First-principles data

Calculations on MgTaPt2 [P4/mmm] with DFT (PBEsol) yield a phonon-limited resistivity at 300 K of 9.0 μΩ cm.
Calculations on Zr3WN4 [#25] with DFT (PBEsol) yield a phonon-limited resistivity at 300 K of 34.1 μΩ cm.
Measurements on unstrained RuAl (Pm-3m) find a resistivity of 14.3 μΩ cm (polycrystal, 300 K, van der Pauw). With r2SCAN meta-GGA, we obtain for B2 ruthenium aluminide (-4.5% strain along the [111] axis, no transverse cell relaxation) a phonon-limited resistivity at 300 K of 6.1 μΩ cm.
With r2SCAN meta-GGA, we obtain for Ir7Cd [#225] a phonon-limited resistivity at 300 K of 10.1 μΩ cm.
Calculations on SrMgAg [P4/nmm] (on the lattice of SrMgZn) with DFT (PBEsol) yield a phonon-limited resistivity at 300 K of 13.6 μΩ cm.
Calculations on BaPtAuIn [#160] with DFT (PBEsol) yield a phonon-limited resistivity at 300 K of 22.3 μΩ cm.
With DFT (PBEsol), we obtain for NbRhPtAg [#119] a phonon-limited resistivity at 300 K of 9.9 μΩ cm.
Calculations on ordered AuIn0.5Al1.5 [#115] with DFT (PBEsol) yield a phonon-limited resistivity at 300 K of 6.8 μΩ cm.